When FePO4 (Pnma) is measured, the ordered moment is 4.15 μB (for Fe, at 2 K, by neutron diffraction, on a powder). r²SCAN gives alpha-quartz-type FePO4 in P3_121 a maximum magnetic moment on an individual atom of 3.76 μB, a spontaneous magnetization of 0.00 T and a ferromagnetic stabilization energy relative to the lowest competing magnetic order of -24 meV per magnetic atom. r2SCAN+U predicts that NaCrV4O12 in P-1 has a maximum magnetic moment on an individual atom of 2.38 μB, a spontaneous magnetization of 0.00 T and a ferromagnetic stabilization energy relative to the lowest competing magnetic order of -1 meV per magnetic atom. r2SCAN+rVV10 gives Mn3Sc2Te3O18 in R32 (remark: the magnetic order is undecided) a maximum magnetic moment on an individual atom of 2.41 μB, a spontaneous magnetization of 0.12 T and a ferromagnetic stabilization energy relative to the lowest competing magnetic order of -5 meV per magnetic atom. r²SCAN predicts that Ba2Ru7O18 in P-1 has a maximum magnetic moment on an individual atom of 1.20 μB and a spontaneous magnetization of 0.00 T. r2SCAN+U+rVV10 gives Mn(SeO3)(SeO4) in P-3 a maximum magnetic moment on an individual atom of 2.62 μB, a spontaneous magnetization of 0.00 T and a ferromagnetic stabilization energy relative to the lowest competing magnetic order of -6 meV per magnetic atom. r2SCAN+D4 gives TaF4 in I4/mmm a maximum magnetic moment on an individual atom of 0.34 μB, a spontaneous magnetization of 0.00 T and a ferromagnetic stabilization energy relative to the lowest competing magnetic order of -118 meV per magnetic atom. r²SCAN predicts that Na3Ni2O6 in C2/m (remark: the magnetic order is undecided) has a maximum magnetic moment on an individual atom of 0.16 μB, a spontaneous magnetization of 0.10 T, a magnitude of the spin polarization at the Fermi level of 100 % and a ferromagnetic stabilization energy relative to the lowest competing magnetic order of 0.8 meV per magnetic atom. r2SCAN+U+rVV10 predicts that Cs2Ni5Al2V2O14 in P-1 has a maximum magnetic moment on an individual atom of 1.68 μB, a spontaneous magnetization of 0.00 T and a ferromagnetic stabilization energy relative to the lowest competing magnetic order of -31.6 meV per magnetic atom. r²SCAN predicts that FeNiP in Pnma has a maximum magnetic moment on an individual atom of 2.41 μB, a spontaneous magnetization of 0.00 T, a magnitude of the spin polarization at the Fermi level of 0.00 % and a ferromagnetic stabilization energy relative to the lowest competing magnetic order of -130 meV per magnetic atom. r²SCAN gives Co5Ga4Ge in R-3m a maximum magnetic moment on an individual atom of 0.84 μB, a spontaneous magnetization of 0.00 T, a magnitude of the spin polarization at the Fermi level of 0.00 % and a ferromagnetic stabilization energy relative to the lowest competing magnetic order of -13 meV per magnetic atom. r2SCAN+U gives Mg8Mo16O31N in P1 a maximum magnetic moment on an individual atom of 1.75 μB, a spontaneous magnetization of 0.02 T and a ferromagnetic stabilization energy relative to the lowest competing magnetic order of -210 meV per magnetic atom. r²SCAN predicts that VMnCoIr5 in P4/mmm has a maximum magnetic moment on an individual atom of 3.57 μB, a spontaneous magnetization of 0.17 T, a magnitude of the spin polarization at the Fermi level of 37 % and a ferromagnetic stabilization energy relative to the lowest competing magnetic order of -79 meV per magnetic atom. r2SCAN+rVV10 gives MoHg7P12N in P6_3 (remark: the magnetic order is undecided) a maximum magnetic moment on an individual atom of 1.85 μB, a spontaneous magnetization of 0.00 T and a ferromagnetic stabilization energy relative to the lowest competing magnetic order of -4 meV per magnetic atom. r²SCAN gives CrZr15O7N17 in P1 (remark: the magnetic order is undecided) a maximum magnetic moment on an individual atom of 0.89 μB, a spontaneous magnetization of 0.02 T and a ferromagnetic stabilization energy relative to the lowest competing magnetic order of 0.0 meV per magnetic atom. r²SCAN predicts that Fe3Ni18Al2B6 in R-3m (remark: the magnetic order is undecided) has a maximum magnetic moment on an individual atom of 3.21 μB, a spontaneous magnetization of 0.47 T, a magnitude of the spin polarization at the Fermi level of 25 % and a ferromagnetic stabilization energy relative to the lowest competing magnetic order of 0.0 meV per magnetic atom. r²SCAN gives Mn4N3 in I4/mmm a maximum magnetic moment on an individual atom of 3.33 μB, a spontaneous magnetization of 0.13 T, a magnitude of the spin polarization at the Fermi level of 47 % and a ferromagnetic stabilization energy relative to the lowest competing magnetic order of -198 meV per magnetic atom.